cubic stannous telluride (-0.75% axial strain in the [001] direction) was studied in PET-MAD-S 1.6 (machine-learned potential), where its volume per atom equals 32 A^3/atom. Experiment gives unstrained SnTe (Fm-3m) a volume of 31.11 Å³/atom (diffraction).
Within SevenNet-0 (machine-learned potential), Bi3O4I (P4/mmm) is found to have a ΔEf of -1.2 eV atom⁻¹.
Within PET-OMat-S (machine-learned potential), Ta6NiPt3 (Amm2) is found to have a lowest optical phonon frequency at Γ (imaginary shown as negative) of 49.42 1/cm.
Within HSE, CsLi2CeCl6 (R-3) is found to have a magnetization M of 0.1 μ_B/atom.
Within GGA-PBEsol, ordered In0.2Ga0.8P0.4As0.6 (R3m) (P = 4 GPa) is found to have a volume per atom of 22 A^3/atom.
MgAu4Sn (F-43m) was studied in SevenNet-0 (machine-learned potential), where its ΔEf equals -0.2 eV atom⁻¹.
ordered Mg0.2Cd0.8S0.4Se0.6 (R3m) (uniaxially strained by -4.5% along [0001], zero transverse strain) was studied in DFT-LDA, where its strain energy Es equals 14.93 meV per atom and its longitudinal stress in uniaxial tension (+) or compression (−) equals -4.141 GPa.
CuPt-type In0.5Al0.5P (P = 2 GPa) was studied in r²SCAN, where its ΔV/V0 equals -2.392 %.
Within HSE, L21 NbRu2Al (-0.8% axial strain in the [001] direction) is found to have a strain energy Es of 1.162 meV per atom and a longitudinal stress in uniaxial tension (+) or compression (−) of -3.255 GPa.
RbBaBO3 (C2/m) was studied in r²SCAN, where its calculated density equals 4.717 g/cc, its mean distance to the closest neighbouring atom equals 1.824 Å, its unit cell dimension a equals 9.940 Å, its unit-cell parameter b equals 6.027 Å, its c-axis lattice parameter equals 6.797 Å and its cell angle beta (conventional cell) equals 103.1 deg.
ordered Si0.875Ge0.125 (I-42m) was studied in r²SCAN, where its C33 equals 163.7 GPa, its C44 equals 81.18 GPa, its polycrystalline Poisson's ratio ν (Hill average) equals 0.210, its Vickers hardness (empirical model) equals 10.26 GPa, its vL (polycrystal) equals 8.219 km/s and its polycrystalline shear wave velocity equals 4.981 km/s.
Fe2Ni (Cmmm) was studied in WC, where its electronic density of states near the Fermi level (within about 0.2 eV) equals 0.961 states/eV per atom, its spin polarization P close to the Fermi level equals -40.19 % and its highest spin moment of any atom equals 2.459 μB.
beta-V2O5 (P21/m) (+2.4% biaxial strain in the (001) plane) was studied in DFT-LDA, where its volume per atom equals 11 A^3/atom. When unstrained V2O5 (Pmmn) is measured, the volume is 12.91 Å³/atom (diffraction).
Within GGA-PBEsol, Na2LiAg3C6 (R32) (uniaxially strained by +2.25% along [11-20], zero transverse strain) is found to have a strain energy Es of 0.727 meV per atom and a longitudinal stress in uniaxial tension (+) or compression (−) of 0.527 GPa.
SnGe2O6 (Ima2) was studied in GGA-PBEsol, where its volume per atom equals 15 A^3/atom.
ordered Sn0.5Ge0.5Se2 (P-42c) was studied in r²SCAN, where its incompressibility equals 23 GPa.